DFT results

crystal & space group & system & functional & remark & result & measured \\
\hline
MgBi$_2$ & I4$_1$22 & - & PBEsol & - & formation enthalpy -0.06 eV per atom & - \\
Mg4Mn4Si3Ge & I4mm & - & HSE06 & not the ground state; doubtful & volume 18.2 Å^3/atom & - \\
CdZn$_2$STe$_2$ & I$\bar{4}$m2 & +1.5% uniaxial strain along [001] & r2SCAN & - & energy relative to the unstrained structure 0.750 meV atom⁻¹; uniaxial stress σ (positive in tension) 0.597 GPa & - \\
La$_2$HfZrGe$_2$ & Immm & - & r2SCAN & - & formation enthalpy -0.69 eV per atom & - \\
La$_2$P & I4$_1$/amd & - & GAM & - & bulk modulus K 36 GPa & - \\
Rb$_2$NaLiSe$_2$ & P$\bar{4}$m2 & - & SevenNet-l3i5 (machine-learned potential) & - & volume 29.7 Å^3/atom & - \\
Sb & P4/mmm & - & WC & - & electronic density of states near the Fermi level (within about 0.4 eV) 0.480 states/eV per atom & - \\
β′-MoO$_3$ & P2$_1$/c & +1% biaxial strain in the (001) plane & PBEsol & - & unit-cell parameter a 7.330 Å; unit cell dimension b 7.724 Å; lattice parameter c 10.74 Å; density 4.300 g/cc; mean distance to the closest neighbouring atom 1.769 Å; distance from molybdenum to the closest atom in its first coordination shell 1.733 Å & MoO3 (P21/c): a = 7.425 Å (neutron powder diffraction, on the paper's own axes); unstrained MoO3 (orthorhombic layer structure, Pbnm, Pnma): density 4.709 g/cm³ (298 K, from lattice parameters) \\
KNa$_2$BP$_2$ & I4/mmm & - & PBEsol & without LO-TO splitting & highest Γ-point phonon frequency 1139 1/cm & - \\
WNb & R3 & - & LAK & - & electronic density of states near the Fermi level (within about 0.2 eV) 0.787 states/eV per atom & - \\
In$_2$CuGa$_3$O$_6$ & C2/m & +3% biaxial strain in the (001) plane & MACE-MPA-0 (machine-learned potential) & - & lowest ω$_{opt}$(Γ) (< 0 if imaginary) 36.67 1/cm & - \\
Rb2PdTeSe & Imm2 & - & PBEsol & - & G$_{VRH}$ 10.32 GPa; Young's modulus (Voigt–Reuss–Hill average) 27.35 GPa; Poisson's ratio from the Hill-averaged bulk and shear moduli 0.325; v$_L$ (polycrystal) 2.792 km/s; speed of sound (shear waves, polycrystal) 1.422 km/s & - \\
Sn$_4$SiGe$_5$ & Imm2 & -1% biaxial strain in the (010) plane & MACE-MPA-0 (machine-learned potential) & - & volume 27.1 Å^3/atom & - \\
SrLaAuSTe$_2$ & Cmcm & +0.8% biaxial strain in the (001) plane & PET-OMat-S (machine-learned potential) & - & volume 29.9 Å^3/atom & - \\
HfZrMoZn & P4mm & - & PBEsol & - & volume 17.9 Å^3/atom & - \\
MgZnGeSe$_4$ & I$\bar{4}$ & - & LDA & - & formation enthalpy -0.61 eV per atom & - \\
Cs$_2$PdH$_3$Cl & Amm2 & - & PET-MAD-S 1.6+D3(BJ) (machine-learned potential) & doubtful: it relaxed to a cell whose proportions differ from the given one's by over 8% & volume 23.0 Å^3/atom & - \\
orthorhombic ZnTi3B4 & No. 47 & - & PBEsol & - & intrinsic resistivity at 300 K 16.4 μΩ-cm & - \\
Co$_5$Pd & P$\bar{3}$m1 & - & MEAM (force field) & - & lowest ω$_{opt}$(Γ) (< 0 if imaginary) 74.37 1/cm & - \\
Al$_2$B$_4$N$_3$P$_3$ & C222 & - & PET-OMat-S (machine-learned potential) & - & lowest ω$_{opt}$(Γ) (< 0 if imaginary) 175.7 1/cm; directionally averaged lattice thermal conductivity κ$_L$ at 300 K 25.68 W m-1 K-1; average κ$_L$ at 300 K (isotopically pure) 25.94 W m-1 K-1 & - \\
β-Si$_3$N$_4$ & - & -1% uniaxial strain along [0001] & PET-OMat-S (machine-learned potential) & - & volume 10.5 Å^3/atom & unstrained Si3N4 (P63/m): volume 10.39 Å³/atom (150 K, diffraction) \\
Si$_3$CSn$_2$ & Imm2 & - & LDA & - & electronic density of states near the Fermi level (within about 0.4 eV) 0.232 states/eV per atom & - \\
Sn3InO & Pm-3m & - & r2SCAN & - & unit-cell parameter a 4.863 Å; density 7.030 g/cc; mean distance to the closest neighbouring atom 2.633 Å; average bond length from Sn to its 2 closest atoms 2.432 Å & - \\
AuCuHgSnS$_4$ & I$\bar{4}$ & - & r2SCAN & - & computed band-gap energy 0.00 eV & - \\